Cl1 F5 I2 Si1 in P1 was studied in r2SCAN+D4, where its mean atomic volume equals 22.7 Å³/atom.

Cs1 K2 Mn1 O4 in I-42m was studied in r2SCAN+U, where its mean atomic volume equals 19.8 Å³/atom.

Within r2SCAN meta-GGA, Br6 Cs2 Ni1 in Fm-3m is found to have a theoretical density of 4.39 g/cm³, a signed distance to the hull of all other phases (positive above) of 49 meV/atom and an atomization energy per atom of 2.71 eV per atom.

Within HSE06 hybrid DFT, Co1 Mg1 Se2 in R3m is found to have a theoretical smallest direct gap of 3.22 eV.

Au1 Ba1 F1 Se1 in Cmme was studied in DD-r2SCANH with spin-orbit coupling, where its difference between the lowest direct and fundamental band gaps (E_dir − E_g) in DD-r2SCANH equals 0.02 eV.

Within r2SCAN+U, F8 H2 Mn5 in Pmn21 is found to have a theoretical density of 3.78 g/cm³ and a signed distance to the hull of all other phases (positive above) of 23 meV/atom.

Within r2SCAN meta-GGA, Li1 O2 Tl1 in P2/m is found to have a mean atomic volume of 13.1 Å³/atom.

Measurements on B2 Ru3 Sm1 (P6/mmm) find a volume of 13.26 Å³/atom (diffraction). Within DFT (PBE), B2 Ru3 Sm1 in P6/mmm is found to have a mean atomic volume of 13.4 Å³/atom.